Simulation summary

Formula; Symmetry; System; Method; Remark; Result; lab value
Al2La; Fd-3m, cubic; fixed Mg2La cell; PBEsol; -; electronic DOS in a window of about ±0.2 eV centered on the Fermi energy 0.776 states/eV per atom; -
body-centered cubic tungsten; -; (001) in-plane biaxial strain of -2%; r2SCAN; -; "electronic DOS in a window of about ±0.2 eV centered on the Fermi energy 0.406 states/eV per atom; average Fermi velocity 8.777 10⁵ m/s; Drude ħω_p (rms average over x, y and z) 7.771 eV; basal-plane Drude plasma energy ħω_p 7.863 eV; Drude plasma energy ħω_p along the c axis 7.582 eV; direction-averaged ρλ 8.342 10⁻¹⁶ Ω m²"; "W (Im-3m): product of resistivity and mean free path = 10.1 10⁻¹⁶ Ω m² (film, by Fuchs' model, Fuchs-Sondheimer fit of resistivity against thickness); unstrained W (Im-3m): plasma energy = 6.41 eV (Drude fit by eye to infrared optical constants), plasma energy = 6.4 eV, plasma energy = 7 eV (infrared surface-wave interferometry)"
CuAl3; Cmmm; -; PBE; -; "electronic DOS in a window of about ±0.2 eV centered on the Fermi energy 0.349 states/eV per atom; average Fermi velocity 10.54 10⁵ m/s"; -
InAuAgSb; P3m1, trigonal; -; PBEsol; -; "electronic DOS in a window of about ±0.2 eV centered on the Fermi energy 0.333 states/eV per atom; average Fermi velocity 9.654 10⁵ m/s; Drude ħω_p (rms average over x, y and z) 6.389 eV; basal-plane Drude plasma energy ħω_p 6.777 eV; Drude plasma energy ħω_p along the c axis 5.533 eV; direction-averaged ρλ 12.77 10⁻¹⁶ Ω m²"; -
B2 ScAg; Pm-3m, cubic; -; r2SCAN; -; "electronic DOS in a window of about ±0.2 eV centered on the Fermi energy 0.715 states/eV per atom; average Fermi velocity 5.260 10⁵ m/s; Drude ħω_p (rms average over x, y and z) 5.382 eV; direction-averaged ρλ 9.853 10⁻¹⁶ Ω m²"; -
NiCuAl; I4mm, tetragonal; -; PBE; -; "electronic DOS in a window of about ±0.2 eV centered on the Fermi energy 0.446 states/eV per atom; average Fermi velocity 6.598 10⁵ m/s"; -
B19 MoIr; Pmma, orthorhombic; -; revTPSS; doubtful: the average over energy may be far from the value at the Fermi level itself, and can even change the other way; electronic DOS in a window of about ±0.2 eV centered on the Fermi energy 0.666 states/eV per atom; -
B2 LiMg; Pm-3m; -; r2SCAN; -; "electronic DOS in a window of about ±0.2 eV centered on the Fermi energy 0.389 states/eV per atom; Drude ħω_p (rms average over x, y and z) 7.282 eV; direction-averaged ρλ 9.774 10⁻¹⁶ Ω m²"; -
TiNb2N3; P-6m2, hexagonal; -; PBE; -; electronic DOS in a window of about ±0.2 eV centered on the Fermi energy 0.417 states/eV per atom; -
Sc2GaC2; I4/mmm, tetragonal; -; r2SCAN; -; "electronic DOS in a window of about ±0.2 eV centered on the Fermi energy 0.376 states/eV per atom; Drude ħω_p (rms average over x, y and z) 4.166 eV; basal-plane Drude plasma energy ħω_p 4.231 eV; Drude plasma energy ħω_p along the c axis 4.032 eV; direction-averaged ρλ 14.86 10⁻¹⁶ Ω m²; (ρλ)_ab 14.36 10⁻¹⁶ Ω m²"; -
NaHgF2; R-3m, rhombohedral; -; optB88-vdW; -; "electronic DOS in a window of about ±0.2 eV centered on the Fermi energy 0.233 states/eV per atom; average Fermi velocity 4.058 10⁵ m/s"; -
alpha-molybdenum monoboride; -; -; PBE; -; electronic DOS in a window of about ±0.2 eV centered on the Fermi energy 0.345 states/eV per atom; -
MgCu2Ge; Fm-3m, cubic; fixed LiCu2Ge cell; LDA (VWN); -; "electronic DOS in a window of about ±0.2 eV centered on the Fermi energy 0.204 states/eV per atom; average Fermi velocity 7.675 10⁵ m/s"; -
ordered Hf0.5Ti0.5Si2; F222, orthorhombic; -; PBEsol; -; "electronic DOS in a window of about ±0.2 eV centered on the Fermi energy 0.338 states/eV per atom; modulus of rigidity (Hill average) 110.6 GPa; isotropic Young's modulus in the Voigt–Reuss–Hill (VRH) scheme 265.6 GPa; Drude ħω_p (rms average over x, y and z) 5.388 eV; direction-averaged ρλ 12.18 10⁻¹⁶ Ω m²; isotropic Poisson ratio (VRH) 0.201"; -
D022 niobium trialuminide; -; -; PBEsol; -; "electronic DOS in a window of about ±0.2 eV centered on the Fermi energy 0.163 states/eV per atom; average Fermi velocity 2.885 10⁵ m/s; modulus of rigidity (Hill average) 110.7 GPa; isotropic Young's modulus in the Voigt–Reuss–Hill (VRH) scheme 260.4 GPa; elastic stiffness c11 258.2 GPa; elastic stiffness c12 101.2 GPa"; -
CsCl-type PdIn; -; -; PBE; -; "electronic DOS in a window of about ±0.2 eV centered on the Fermi energy 0.380 states/eV per atom; average Fermi velocity 9.362 10⁵ m/s"; -